Crystal  Symmetry  System  Functional  Remark  Result  observed
WSi3C4  P3m1  -  GFN1-xTB (tight binding)  doubtful: the cell is unstable against strain in DFT  GH 82.85 GPa; isotropic Young's modulus in the Voigt–Reuss–Hill (VRH) scheme 216.6 GPa; second-order elastic constant C11 294.9 GPa; second-order elastic constant C12 129.5 GPa; second-order elastic constant C13 109.8 GPa; second-order elastic constant C33 410.9 GPa  -
cubic perovskite RbMgF3  Pm-3m  -  r2SCAN  -  GH 51.03 GPa; isotropic Young's modulus in the Voigt–Reuss–Hill (VRH) scheme 126.0 GPa; second-order elastic constant C11 138.7 GPa; second-order elastic constant C12 49.26 GPa; second-order elastic constant C44 55.74 GPa  -
MnRhB2P2  Pm  -  PET-OMat-S (machine-learned potential)  -  GH 86.96 GPa; isotropic Young's modulus in the Voigt–Reuss–Hill (VRH) scheme 226.3 GPa; Poisson's ratio from the Hill-averaged bulk and shear moduli 0.301; speed of sound (longitudinal, polycrystalline) 7.140 km/s; isotropic aggregate VS 3.809 km/s; Debye temperature from elastic constants 567.1 K  -
GaBP₂  R3m, #160  in the AlBP₂ lattice  PET-OMat-S (machine-learned potential)  -  GH 70.83 GPa; isotropic Young's modulus in the Voigt–Reuss–Hill (VRH) scheme 172.0 GPa; second-order elastic constant C11 186.4 GPa; second-order elastic constant C12 43.99 GPa; second-order elastic constant C13 49.97 GPa; second-order elastic constant C33 250.0 GPa  -
InTe  P6₃/mmc, #194  -  PET-OMat-S+D3(BJ) (machine-learned potential)  -  GH 12.74 GPa; isotropic Young's modulus in the Voigt–Reuss–Hill (VRH) scheme 32.59 GPa; second-order elastic constant C11 48.83 GPa; second-order elastic constant C12 18.46 GPa; second-order elastic constant C13 12.07 GPa; second-order elastic constant C33 40.59 GPa  -
HfPtS₄  P3m1, #156  in the HfSnS₄ lattice  r2SCAN+D3(BJ)  -  GH 20.47 GPa; isotropic Young's modulus in the Voigt–Reuss–Hill (VRH) scheme 48.30 GPa; second-order elastic constant C11 147.7 GPa; second-order elastic constant C12 28.21 GPa; second-order elastic constant C13 1.57 GPa  -
Ca2Y2CBi2  P-6m2  -  PET-MAD-S 1.6 (machine-learned potential)  -  GH 23.68 GPa; isotropic Young's modulus in the Voigt–Reuss–Hill (VRH) scheme 60.93 GPa; second-order elastic constant C11 69.27 GPa; second-order elastic constant C12 36.15 GPa; second-order elastic constant C13 32.42 GPa; second-order elastic constant C33 89.25 GPa  -
diamond cubic Sn  -  -  PBE  -  GH 19.89 GPa; isotropic Young's modulus in the Voigt–Reuss–Hill (VRH) scheme 50.42 GPa; second-order elastic constant C11 55.01 GPa; second-order elastic constant C12 26.66 GPa; second-order elastic constant C44 24.96 GPa; Poisson's ratio from the Hill-averaged bulk and shear moduli 0.267  C11 69 GPa (cubic, single crystal), C12 29.3 GPa (gray tin, 300 K), C44 36.2 GPa (gray tin); Sn (I41/amd): shear modulus 17.2 GPa, Young's modulus 50 GPa; Sn (tetragonal, I41/amd): Poisson's ratio 0.33 (298 K)